{"formula": "Ba2LaRuO6", "sg": "R-3", "case": "-0.8% uniaxial strain along [1-100]", "xc": "PBEsol+SOC", "largest spin moment on one atom [μB]": 1.927, "largest orbital moment on one atom, in size [μB]": 0.031, "measured": "unstrained Ba2LaRuO6 (P-1): ordered moment = 1.96 μB (powder, for Ru, neutron diffraction)"}
{"formula": "orthorhombic AlB₅N₃Sb₃", "sg": "Amm2, orthorhombic", "xc": "hybrid DFT (HSE06)", "calculated band gap [eV]": 0.0}
{"formula": "tetragonal Co₄AgAl₅", "sg": "P4/mmm, tetragonal", "xc": "rev-vdW-DF2", "calculated band gap [eV]": 0.0}
{"formula": "orthorhombic CaFeGe₂", "sg": "Cmcm, orthorhombic", "xc": "PET-OMat-S (machine-learned potential)", "remark": "doubtful: it relaxed to a cell whose proportions differ from the given one's by over 8%", "volume [Å³/atom]": 19}
{"formula": "monoclinic ZrTiMoO₆", "sg": "Cm, monoclinic", "xc": "DFT (r2SCAN)", "mean distance from the Ti site to its 7 nearest neighbours [Å]": 2.083}
{"formula": "monoclinic Co₄In₃Sn₃", "sg": "P2/c, monoclinic", "xc": "DFT (r2SCAN)", "mean distance from the Co site to its 11 nearest neighbours [Å]": 2.749}
{"formula": "rhombohedral Cu₂CrBr₆", "sg": "R3, rhombohedral", "xc": "rev-vdW-DF2", "density [g/cm³]": 4.812, "mean distance to the nearest neighbour [Å]": 2.365, "lattice constant a [Å]": 6.525, "lattice constant c [Å]": 18.49, "mean distance from the Br site to its 2 nearest neighbours [Å]": 2.426}
{"formula": "trigonal Zr₂TiS₄Se₂", "sg": "P3m1, trigonal", "case": "ε = +3% along [11-20], all other strain components zero", "xc": "r²SCAN+D3(BJ)", "calculated smallest direct gap [eV]": 0.248}
{"formula": "monoclinic ZrTiFe₇", "sg": "Cm, monoclinic", "xc": "DFT (r2SCAN)", "remark": "doubtful: it includes the strain energy of another functional's geometry", "formation energy [eV/atom]": -0.1}
{"formula": "monoclinic MgSnSb₂O₈", "sg": "C2/m, monoclinic", "xc": "hybrid DFT (HSE06)", "calculated smallest direct gap [eV]": 2.516}
{"formula": "tetragonal hafnia", "case": "under uniaxial strain of -0.8% in the [110] direction", "xc": "DFT (r2SCAN)", "energy relative to the unstrained cell [meV/atom]": 1.130, "uniaxial stress, positive in tension [GPa]": -3.866}
{"formula": "trigonal Mo₂CrRuN₄", "sg": "P3m1, trigonal", "xc": "SevenNet-0 (machine-learned potential)", "lowest optical phonon at the zone centre (negative if imaginary) [cm⁻¹]": 52.26}
{"formula": "orthorhombic Ga₇N₃As₃Sb", "sg": "Imm2, orthorhombic", "case": "under uniaxial strain of +1% in the [100] direction", "xc": "DFT (r2SCAN)", "longest distance from As to its first shell of neighbours [Å]": 2.394, "mean transverse strain [%]": -0.257}
{"formula": "tetragonal Cu₅SnSi", "sg": "P4/mmm, tetragonal", "case": "under uniaxial strain of -3% in the [110] direction", "xc": "TPSS", "density of states within about 0.2 eV of the Fermi level [states/eV per atom]": 0.284}
{"formula": "trigonal discandium carbide", "sg": "P-3m1, trigonal", "xc": "MN12-SX", "density of states within about 0.2 eV of the Fermi level [states/eV per atom]": 0.586, "mean Fermi velocity [10⁵ m/s]": 2.761}
{"formula": "chalcopyrite zinc germanium arsenide", "case": "biaxially strained by +2% in the (100) plane", "xc": "hybrid DFT (HSE06)", "lattice constant c [Å]": 11.43, "density [g/cm³]": 5.149, "mean distance to the nearest neighbour [Å]": 2.463, "shortest distance from As to its first shell of neighbours [Å]": 2.454, "longest distance from As to its first shell of neighbours [Å]": 2.486, "strain normal to the (100) plane [%]": -1.787, "measured": "unstrained ZnGeAs2 (chalcopyrite, I-42d): a = 5.672, c = 11.153 Å (298 K), density = 5.32 g/cm³"}
{"formula": "orthorhombic W₄Pd", "sg": "Fmmm, orthorhombic", "xc": "EAM (force field)", "shear modulus (Hill average) [GPa]": 118.6, "Young's modulus (Hill average) [GPa]": 310.2, "Poisson's ratio (Hill average)": 0.308, "longitudinal speed of sound in a polycrystal [km/s]": 4.956, "transverse speed of sound in a polycrystal [km/s]": 2.610, "elastic Debye temperature [K]": 344.4}
{"formula": "monoclinic LiYBr₄", "sg": "P2/m, monoclinic", "case": "under uniaxial strain of +2% in the [010] direction", "xc": "r²SCAN+D3(BJ)", "energy relative to the unstrained cell [meV/atom]": 1.516, "uniaxial stress, positive in tension [GPa]": 0.811}
{"formula": "tetragonal Ca₃NiN₂O", "sg": "P4/mmm, tetragonal", "xc": "hybrid DFT (HSE06)", "remark": "not the ground state", "magnetic moment [μB/atom]": 0.3}
{"formula": "Zr3HfSb2As2", "sg": "P-6m2", "xc": "hybrid DFT (HSE06)", "density of states within about 0.4 eV of the Fermi level [states/eV per atom]": 0.242}
{"formula": "B4P3As", "sg": "I-42m", "case": "-2% uniaxial strain along [001]", "xc": "QSGW", "calculated smallest direct gap [eV]": 1.857}
{"formula": "orthorhombic ordered Sr₁.₅Ca₀.₅Au₃Ag", "sg": "F222, orthorhombic", "case": "at 2 gigapascals", "xc": "DFT (r2SCAN)", "lattice constant a [Å]": 7.471, "lattice constant b [Å]": 9.468, "lattice constant c [Å]": 16.30, "density [g/cm³]": 9.796, "mean distance to the nearest neighbour [Å]": 2.882, "shortest distance from Ca to its first shell of neighbours [Å]": 3.224}
{"formula": "FeB-type titanium monosilicide", "case": "+3% shear deformation between [010] and [001]", "xc": "DFT (r2SCAN)", "density of states within about 0.2 eV of the Fermi level [states/eV per atom]": 0.280, "energy relative to the unstrained cell [meV/atom]": 4.155, "shear stress [GPa]": 2.990}
{"formula": "hexagonal Hf₃Zr₃CoBi₂", "sg": "P-62m, hexagonal", "xc": "AM05", "density of states within about 0.2 eV of the Fermi level [states/eV per atom]": 0.729}
{"formula": "monoclinic Cd₄Zn₂S₃Te₃", "sg": "Cm, monoclinic", "case": "biaxially strained by -0.5% in the (001) plane", "xc": "DFT (PBEsol)", "energy relative to the unstrained cell [meV/atom]": 0.493, "mean in-plane stress, positive in tension [GPa]": -0.498}
{"formula": "rhombohedral Y₂SSe₂", "sg": "R3m, rhombohedral", "xc": "r²SCAN+rVV10", "formation energy [eV/atom]": -2.2}
{"formula": "trigonal ordered Pb₂HgSe₂.₅Te₀.₅", "sg": "P-3m1, trigonal", "xc": "DFT (LDA)", "volume [Å³/atom]": 26}
{"formula": "orthorhombic Ir₄AgCu", "sg": "Amm2, orthorhombic", "xc": "DFT (PBEsol)", "formation energy [eV/atom]": 0.3}
{"formula": "monoclinic Ca₈Te₃SeH₈", "sg": "C2/m, monoclinic", "case": "cell parameters taken from Sr₈Te₃SeH₈", "xc": "DFT (PBEsol)", "calculated smallest direct gap [eV]": 1.151}
{"formula": "Hf2TaTe6", "sg": "C2/m", "xc": "HSE06+D3(BJ)", "volume [Å³/atom]": 27}
{"formula": "HfSi5N8", "sg": "I-4", "case": "+1% biaxial strain in the (001) plane", "xc": "DFT (PBEsol)", "volume [Å³/atom]": 11}
{"formula": "AuInGeS4", "sg": "I-4", "xc": "DFT (r2SCAN)", "volume [Å³/atom]": 24}